First-principles data

| Formula | Symmetry | Theory | Remark | Volume [Å³ per atom] | experimental value |
|---|---|---|---|---|---|
| FePt | P4/nmm | SevenNet-0 (machine-learned potential) | doubtful: it relaxed to a cell whose proportions differ from the given one's by over 8% | 13.7 | FePt (P4/mmm): volume = 13.80 Å³/atom (diffraction) |
| MoIr2Zn | Cmmm | mBEEF | - | 13.9 | - |